Q: What does r2SCAN+U give for trigonal Li5MnO6 [No. 147]?
A: The formation energy per atom is -1.69 eV per atom.

Q: What does DFT-HSE06 give for trigonal Cs2LiAlF6 [No. 164]?
A: The net magnetization is 0.00 μB per atom.

Q: What does DFT-r2SCAN give for KAlMo2O8 [P-3m1]?
A: The ρ is 3.42 g/cc, the formation energy with respect to competing phases is -15 meV atom⁻¹ and the cohesive energy of the solid is 5.64 eV per atom.
Experiment gives it a density of 3.4 g/cm³ (X-ray density).

Q: What does r2SCAN+rVV10 give for monoclinic BaBiBS4 [No. 11]?
A: The net magnetization is 0.00 μB per atom.

Task: estimate the DFT-r2SCAN result for tetragonal BaSn4 [No. 119].
Answer: net magnetization 0.00 μB per atom

Task: estimate the r2SCAN+rVV10 result for tetragonal NaRu2P2 [No. 139].
Answer: ρ 6.24 g/cc, formation energy with respect to competing phases -35 meV atom⁻¹, cohesive energy of the solid 5.01 eV per atom and electronic density of states at the Fermi level N(EF) 0.47 per eV per atom

Q: What does DFT-r2SCAN give for orthorhombic LuFeCo [No. 63]?
A: The net magnetization is 1.13 μB per atom.

Q: What does r2SCANh give for monoclinic Ba2N2(CN2) [No. 13]?
A: The formation energy per atom is -0.80 eV per atom.

Task: estimate the r2SCAN+rVV10 result for LiBO2 [P2/c].
Answer: calculated bandgap 6.17 eV
Measurements on LiBO2 (P21/c) find an optical gap of 7.56 eV (vacuum-UV transmission cutoff).

Q: What does r2SCAN, Reuss's bound at 300 K give for hexagonal ScBC [No. 194]?
A: The bulk modulus in the Reuss approximation at T = 300 K from the r2SCAN meta-GGA is 217 GPa.

Q: What does DFT-r2SCAN give for rhombohedral ZnNiF6 [No. 148]?
A: The ρ is 4.47 g/cc, the formation energy with respect to competing phases is -99 meV atom⁻¹ and the cohesive energy of the solid is 3.48 eV per atom.

Task: estimate the DFT-r2SCAN result for tetragonal TlFeS2 [No. 119].
Answer: formation energy per atom -0.53 eV per atom

Task: estimate the DFT-PBE result for tetragonal Ti2OsCu2 [No. 139].
Answer: volume per atom 14.0 Å3/atom

Task: estimate the DFT-r2SCAN result for cubic CrAl [No. 221].
Answer: volume per atom 14.5 Å3/atom

Task: estimate the DFT-HSE06 result for orthorhombic Li2Hg3ZnO4 [No. 25].
Answer: calculated smallest direct band-gap energy Eg,dir 1.82 eV

Q: What does DFT-r2SCAN give for cubic ScNi4Sb [No. 216]?
A: The formation energy per atom is -0.34 eV per atom.

Q: What does r2SCAN+D4 give for tetragonal LiAuI2 [No. 111]?
A: The volume per atom is 33.5 Å3/atom.

Q: What does r2SCAN+U give for FeO [C2/c]?
A: The formation energy per atom is -1.35 eV per atom.
Experimentally, FeO (Fm-3m) has a formation enthalpy of -272 kJ/mol (powder, tabulated thermochemical value).

Q: What does r2SCAN+rVV10 give for Cs3KCdSe3 [P31c]?
A: The volume per atom is 39.0 Å3/atom.

Q: What does r2SCAN+U give for cubic manganese hexafluorozirconate?
A: The volume per atom is 17.5 Å3/atom.

Q: What does DFT-r2SCAN give for hexagonal LiAuGa [No. 189]?
A: The volume per atom is 16.1 Å3/atom.

Task: estimate the DFT-r2SCAN result for rhombohedral AcCoO3 [No. 167].
Answer: volume per atom 11.9 Å3/atom

Q: What does r2SCANh give for chalcopyrite lithium aluminum ditelluride?
A: The formation energy per atom is -0.90 eV per atom.

Q: What does r2SCAN+U give for orthorhombic NiCrF5 [No. 71]?
A: The calculated smallest direct band-gap energy Eg,dir is 3.33 eV.